Compound & Symmetry & Case & Method & Remark & Result & expt. \\
\hline
cesium bismuth molybdenum oxide (CsBiMo2O8) & No. 164 & - & PET-OMat-S (machine-learned potential) & - & minimum optical phonon frequency ω_min at the Γ point (imaginary modes negative) 31.22 cm-1 & - \\
bismuth gallium nitride (BiGa2N3) & No. 156 & - & PET-OMat-S (machine-learned potential) & - & minimum optical phonon frequency ω_min at the Γ point (imaginary modes negative) 48.82 cm-1 & - \\
hexagonal La2O2S & P-3m1 & +2.4% biaxial strain in the (11-20) plane & DFT-PBEsol & - & minimum optical phonon frequency ω_min at the Γ point (imaginary modes negative) 97.93 cm-1; orientationally averaged electronic relative permittivity ε_r,∞ 5.355; zero-frequency electronic refractive index (directional average) 2.314 & unstrained La2O2S (P-3m1): electronic permittivity 4.67; unstrained La2O2S (hexagonal, P-3m1): refractive index 2.2 (single crystal) \\
indium gallium oxide (InGaO3) & No. 161 & - & revPBE & - & minimum optical phonon frequency ω_min at the Γ point (imaginary modes negative) 117.4 cm-1 & - \\
ferroelectric LiTaO3 & - & - & DFT-PBEsol & - & minimum optical phonon frequency ω_min at the Γ point (imaginary modes negative) 140.6 cm-1; orientationally averaged electronic relative permittivity ε_r,∞ 5.189; zero-frequency electronic refractive index (directional average) 2.278; Δn (n_e − n_o) 0.032 & electronic permittivity 4.75 (single crystal, at 500 nm, along c, square of index near 500 nm, not long-wavelength limit), refractive index 2.18 (single crystal, at 633 nm, listed as n0), size of the birefringence 0.006 (single crystal, at 589 nm) \\
NbMoRu2 intermetallic & No. 123 & - & PET-OMAD-S (machine-learned potential) & - & minimum optical phonon frequency ω_min at the Γ point (imaginary modes negative) 99.66 cm-1 & - \\
gallium selenide (GaSe) & - & free-standing 2D crystal & DFT-PBEsol & - & minimum optical phonon frequency ω_min at the Γ point (imaginary modes negative) 49.30 cm-1 & - \\
ordered Sn0.25Si0.75O2 & No. 65 & +2.4% [100] uniaxial strain & DFT-PBEsol & - & minimum optical phonon frequency ω_min at the Γ point (imaginary modes negative) 183.9 cm-1; orientationally averaged electronic relative permittivity ε_r,∞ 3.765; zero-frequency electronic refractive index (directional average) 1.940 & - \\
ordered Sn0.25Si0.75 & No. 160 & uniaxially strained by +3% along [0001], zero transverse strain & DFT-PBEsol & - & minimum optical phonon frequency ω_min at the Γ point (imaginary modes negative) 79.99 cm-1 & - \\
tetragonal WSi2 & No. 139 & ε_biax = -0.8% in the (001) plane & MACE-MPA-0 (machine-learned potential) & - & minimum optical phonon frequency ω_min at the Γ point (imaginary modes negative) 252.4 cm-1 & - \\
LaGa2 intermetallic & No. 191 & - & PET-OMat-S (machine-learned potential) & - & minimum optical phonon frequency ω_min at the Γ point (imaginary modes negative) 49.31 cm-1 & - \\
ordered W0.75Mo0.25S2 & No. 187 & -0.5% [1-100] uniaxial strain & CHGNet 0.3.0+D3(BJ) (machine-learned potential) & - & minimum optical phonon frequency ω_min at the Γ point (imaginary modes negative) 12.12 cm-1 & - \\
HfW2S3Se3 & - & free-standing 2D crystal & SevenNet-0 (machine-learned potential) & - & minimum optical phonon frequency ω_min at the Γ point (imaginary modes negative) 51.24 cm-1 & - \\
yttrium manganese vanadium germanide (YMn3V3Ge6) & No. 183 & - & PET-OMat-S (machine-learned potential) & - & minimum optical phonon frequency ω_min at the Γ point (imaginary modes negative) 104.9 cm-1 & - \\
ordered Sc0.5In0.5N & No. 129 & - & DFT-PBE & - & minimum optical phonon frequency ω_min at the Γ point (imaginary modes negative) 110.5 cm-1 & - \\
CdMnAsCl & No. 160 & - & PET-OMat-S (machine-learned potential) & not the ground state & minimum optical phonon frequency ω_min at the Γ point (imaginary modes negative) 25.43 cm-1 & - \\